First-principles data

* ordered Ga₀.₂₅In₀.₇₅N (Pmn2₁): DSH theoretical bandgap energy 1.2 eV
* cubic tetranickel nitride: OFR2 theoretical bandgap energy 0.0 eV
* NaGeAs (P63mc): PBEsol theoretical bandgap energy 0.2 eV
* NaIH6 (R-3m): r²SCAN theoretical bandgap energy 0.8 eV
* ZrPt₂Cu (I4/mmm), in the TiPt₂Cu lattice: HSE06 theoretical bandgap energy 0.0 eV
* beta-cristobalite SiO2 (I-42d): HSE06 theoretical bandgap energy 7.6 eV; vs expt.: SiO2 (hexagonal, P3121): band gap = 8.9 eV (direct)
* ordered Ga₀.₂₅Al₀.₇₅As₀.₇₅Sb₀.₂₅ (P3m1), under biaxial strain of +2.4% in the (0001) plane, other dimensions fixed: vdW-DF3-opt1 theoretical bandgap energy 0.0 eV
* ordered K₀.₅Rb₀.₅AgO₂ (Amm2), pressure: 7.5 GPa: r2SCAN0 theoretical bandgap energy 3.3 eV
* r-boron nitride (R3m), pressure: 1.5 GPa: DD-r2SCANH theoretical bandgap energy 6.2 eV; vs expt.: BN (3-layer polytype, R3m) at ambient pressure: optical gap = 5.95 eV (8 K, micro-photoluminescence)
* spinel cadmium indate (Fd-3m), under biaxial strain of +2% in the (110) plane, other dimensions fixed: vdW-DF-cx theoretical bandgap energy 0.7 eV
* SbAsOS₂ (Cmc2₁): r2SCAN+D3(BJ) theoretical bandgap energy 1.1 eV
* GaAl2P2As (P3m1): GW (G₀W₀@HSE06) theoretical bandgap energy 2.3 eV